{"compound": "hexagonal perovskite Cl3NiRb", "system": "-1% strain applied along the [0001] axis", "method": "PBEsol", "largest local magnetic moment (spin contribution) [Bohr magnetons]": 1.420, "experimental value": "unstrained Cl3NiRb (hexagonal, P63/mmc): ordered moment = 1.5 μB (for Ni, 4.2 K)"}
{"compound": "tetragonal NbO6RuSr2", "space_group": "#87", "method": "HSE06", "largest local magnetic moment (spin contribution) [Bohr magnetons]": 0.623}
{"compound": "tetragonal Cs2K4Mn2O5", "space_group": "#136", "method": "r2SCAN", "largest local magnetic moment (spin contribution) [Bohr magnetons]": 4.220}
{"compound": "orthorhombic CeLaZn4", "space_group": "#44", "method": "PBEsol", "largest local magnetic moment (spin contribution) [Bohr magnetons]": 0.329}
{"compound": "trigonal CrLiS2", "space_group": "#164", "method": "r2SCAN", "remark": "not the ground state", "largest local magnetic moment (spin contribution) [Bohr magnetons]": 2.928, "experimental value": "ordered moment = 2.26 μB (for Cr, powder neutron diffraction)"}
{"compound": "O3-CrNaO2", "system": "keeping the NaMoO2 lattice", "method": "LDA", "largest local magnetic moment (spin contribution) [Bohr magnetons]": 2.724}
{"compound": "Li2RhNi2C2", "space_group": "Pbam", "method": "PBE", "largest local magnetic moment (spin contribution) [Bohr magnetons]": 0.000}
{"compound": "monoclinic Ge2Mg3MnO8", "space_group": "#14", "method": "r2SCAN", "largest local magnetic moment (spin contribution) [Bohr magnetons]": 4.540}
{"compound": "La2Ni15In11", "space_group": "Cm", "method": "PBE", "largest local magnetic moment (spin contribution) [Bohr magnetons]": 0.000}
{"compound": "Hf6Co7Ga16", "space_group": "Fm-3m", "method": "PBE", "largest local magnetic moment (spin contribution) [Bohr magnetons]": 0.000}
{"compound": "triclinic CaFeO10V3", "space_group": "#2", "method": "PBE+U", "largest local magnetic moment (spin contribution) [Bohr magnetons]": 4.210}
{"compound": "NbZrCrN3", "space_group": "I4mm", "method": "PBE", "remark": "doubtful: differences from other cells or methods may come from unequal k-meshes, smearings or other settings", "largest local magnetic moment (spin contribution) [Bohr magnetons]": 2.175}
{"compound": "CdCl2-type Cl2Ni", "space_group": "#166", "system": "(0001) in-plane biaxial strain of -3%", "method": "B3LYP", "largest local magnetic moment (spin contribution) [Bohr magnetons]": 1.569, "experimental value": "unstrained Cl2Ni (R-3m): ordered moment = 2.11 μB (for Ni)"}
{"compound": "cubic Cl6Na2Re", "space_group": "#225", "method": "PBE0@PBE", "largest local magnetic moment (spin contribution) [Bohr magnetons]": 2.171}
{"compound": "tetragonal HfN2V", "space_group": "#123", "method": "HSEsol", "largest local magnetic moment (spin contribution) [Bohr magnetons]": 1.773}
{"compound": "monoclinic Mn2S3Zn", "space_group": "#15", "method": "HSE03", "remark": "not the ground state", "largest local magnetic moment (spin contribution) [Bohr magnetons]": 4.470}
{"compound": "tetragonal O6RuSr2Ti", "space_group": "#87", "method": "HSE06", "largest local magnetic moment (spin contribution) [Bohr magnetons]": 1.495}
{"compound": "Ge2MoCrTe6", "system": "sheet, +2% uniaxial strain in its plane, at right angles to a shortest lattice vector, other dimensions held", "method": "PBE", "largest local magnetic moment (spin contribution) [Bohr magnetons]": 2.940, "ΔE vs. the undeformed cell [meV atom⁻¹]": 2.483, "uniaxial membrane stress (negative in compression) [N/m]": 1.030}
{"compound": "NaFeCrO4", "space_group": "P4322", "method": "r2SCAN", "largest local magnetic moment (spin contribution) [Bohr magnetons]": 3.970}
{"compound": "monoclinic CrN4W3", "space_group": "#12", "system": "pressurized to 10 GPa", "method": "HSE06", "largest local magnetic moment (spin contribution) [Bohr magnetons]": 2.193}
{"compound": "K2CoNiO4", "space_group": "P-3m1", "method": "PBE", "largest local magnetic moment (spin contribution) [Bohr magnetons]": 0.766}
{"compound": "orthorhombic perovskite Br3CsEu", "space_group": "#62", "method": "PBE+U", "largest local magnetic moment (spin contribution) [Bohr magnetons]": 6.740}
{"compound": "B2 MnZn", "space_group": "#221", "method": "AM05", "largest local magnetic moment (spin contribution) [Bohr magnetons]": 3.293, "experimental value": "Mn0.50Zn0.50 (alloy, β1, CsCl type, Pm-3m): ordered moment = 3.4 μB (for Mn, canted, total Mn moment, neutron diffraction)"}
{"compound": "tetragonal CrO4Ta", "space_group": "#109", "system": "(001) in-plane biaxial strain of +1%", "method": "PBEsol", "largest local magnetic moment (spin contribution) [Bohr magnetons]": 2.742, "ΔE vs. the undeformed cell [meV atom⁻¹]": 2.370, "mean biaxial stress (tension positive) [GPa]": 3.825}
{"compound": "orthorhombic Cs3Fe2O4", "space_group": "#63", "method": "r2SCAN", "largest local magnetic moment (spin contribution) [Bohr magnetons]": 3.610}
{"compound": "tetragonal BiCrO3", "space_group": "#99", "system": "pressurized to 6 GPa", "method": "PBEsol", "largest local magnetic moment (spin contribution) [Bohr magnetons]": 2.650, "experimental value": "BiCrO3 (C2/c) at ambient pressure: ordered moment = 2.55 μB (for Cr, by neutron diffraction)"}
{"compound": "monoclinic BaCrO5Si", "space_group": "#15", "method": "r2SCAN", "largest local magnetic moment (spin contribution) [Bohr magnetons]": 2.210}
{"compound": "orthorhombic FeNa2O4", "space_group": "#63", "method": "PBE", "largest local magnetic moment (spin contribution) [Bohr magnetons]": 1.180}
{"compound": "orthorhombic CoMgO2", "space_group": "#31", "system": "(010) in-plane biaxial strain of -1%", "method": "PBE+U", "largest local magnetic moment (spin contribution) [Bohr magnetons]": 2.662}
{"compound": "LiFeC2O6", "space_group": "R32", "system": "-1.5% uniaxial strain along [0001]", "method": "PBE+U", "largest local magnetic moment (spin contribution) [Bohr magnetons]": 4.219}
{"compound": "rutile-type F2V", "system": "(001) in-plane biaxial strain of -0.5%", "method": "WC+U", "largest local magnetic moment (spin contribution) [Bohr magnetons]": 2.473}
{"compound": "rhombohedral Cr2O3", "space_group": "#167", "system": "pressurized to 7.5 GPa", "method": "PBE", "largest local magnetic moment (spin contribution) [Bohr magnetons]": 2.483, "experimental value": "Cr2O3 (corundum, R-3c) at ambient pressure: ordered moment = 2.8 μB (for Cr, neutron diffraction)"}